Q: What does PBEsol give for a (1 0 0)-oriented surface of tetragonal Fe1 Mn1 Ni2 (I-4m2, no. 119) (3.5 Å slab) (remark: not the ground state)?
A: The magnetic moment is 2.1 μB/atom.

Q: What does PET-MAD-S 1.6 (machine-learned potential) give for sanmartinite (zinc tungsten oxide)?
A: The average volume per atom is 11 Å^3/atom.
Measurements on ZnWO4 (P2/c) find a volume of 11.07 Å³/atom (293 K, diffraction).